Simulation summary

compound & space group & system & method & remark & result & observed \\
\hline
Hf1 Mo1 N2 & #164 & - & MACE-MPA-0 (machine-learned potential) & - & average volume per atom 11.3 Å³ per atom & - \\
monoclinic InGaO3 & #12 & - & PBE & - & average volume per atom 12.9 Å³ per atom & InGaO3 (P63/mmc): volume 11.42 Å³/atom (diffraction) \\
Co3 Fe1 & #221 & - & PBE & - & average DOS within approximately ±0.2 eV of the Fermi level 1.037 states/eV per atom; spin polarization near E_F -65.70 %; shear modulus (VRH average) 84.91 GPa; polycrystalline Young's modulus (Hill) 223.3 GPa; single-crystal elastic constant C11 262.4 GPa; single-crystal elastic constant C12 170.4 GPa & - \\
Cd2SeTe & P3m1 & - & PBEsol & - & average volume per atom 31.1 Å³ per atom & - \\
C8 Mo1 Si7 & #160 & +1% strain applied along the [0001] axis & PBEsol & - & theoretical E_gap 0.00 eV & - \\
Br6 Cd1 Cs2 Hf1 & #164 & - & RPBE & - & average volume per atom 38.2 Å³ per atom & - \\
ZnCd2Hg3S3Te3 & Cm & +1% biaxial strain in the (001) plane, other dimensions held & LDA & - & strain energy 2.162 meV per atom; half-trace of the in-plane stress tensor (compression negative) 1.207 GPa & - \\
L12 TiPd3 & Pm-3m & - & r2SCAN+rVV10 & doubtful & average DOS within approximately ±0.2 eV of the Fermi level 0.310 states/eV per atom & - \\
Ni1 Pd1 Pt2 Si4 & #6 & - & r2SCAN & - & average DOS within approximately ±0.2 eV of the Fermi level 0.259 states/eV per atom & - \\
ZrSn2S3Se3 & - & sheet, on the lattice of TiSn2S3Se3 & LDA & doubtful & conduction band minimum below the vacuum level 6.03 eV & - \\
C1 N2 Ti3 & #71 & - & SCAN & doubtful: it includes the strain energy of another functional's geometry & formation enthalpy -1.71 eV/atom & - \\
fcc cobalt & - & (001)-plane biaxial strain: -1.2% & PW91 & - & average DOS within approximately ±0.2 eV of the Fermi level 1.181 states/eV per atom; average v_F 3.701 10⁵ m/s; spin polarization near E_F -73.91 %; maximum spin magnetic moment on a single atom 1.727 μ_B & Co (cubic close-packed (fcc), nanocrystalline, Fm-3m): ordered moment 1.8 μB (film, 21.6 nm, for Co, 300 K, SQUID magnetometry) \\
orthorhombic barium orthosilicate & #62 & +1.5% biaxial strain in (010), no Poisson relaxation & PET-OMAD-S (machine-learned potential) & - & strain energy 3.761 meV per atom; half-trace of the in-plane stress tensor (compression negative) 2.424 GPa & - \\
AgNbP2 & R-3m & - & PBEsol & - & formation enthalpy -0.20 eV/atom & - \\
ordered In0.375Ga0.5Al0.125Sb & #6 & - & PET-OMat-S (machine-learned potential) & - & formation enthalpy -0.12 eV/atom & - \\
ordered NiGe0.5Si0.5 & #6 & - & PET-OMat-S (machine-learned potential) & - & bulk modulus B 148 GPa & - \\
In4GaN2As3 & R3m & - & PBE & - & average volume per atom 23.4 Å³ per atom & - \\
Ba2 La1 O6 Sb1 & #12 & - & r2SCAN & - & conduction-band effective mass 0.62 m_e & - \\
ordered Hf0.25Zr0.75S2 & #21 & - & r2SCAN & - & average volume per atom 23.9 Å³ per atom & - \\
L12 yttrium trialuminide & #221 & - & PBEsol & - & average DOS within approximately ±0.2 eV of the Fermi level 0.317 states/eV per atom; average v_F 7.743 10⁵ m/s & - \\
S1 Se1 Sn1 & - & freestanding sheet, biaxial strain ε_∥ = +3% & HSE06@PBE & - & theoretical smallest valence-to-conduction band gap at the same k-point 1.848 eV & - \\
Hf1 Pt1 S4 & #12 & - & rev-vdW-DF2 & - & average volume per atom 20.7 Å³ per atom & - \\
Co1 Cu1 Ti2 & #6 & - & PBEsol & - & average volume per atom 13.2 Å³ per atom & - \\
Pt1 S2 Se2 Sn1 & #156 & +2.4% axial strain along [1-100] at fixed cross-section & PW91 & - & theoretical smallest valence-to-conduction band gap at the same k-point 1.105 eV & - \\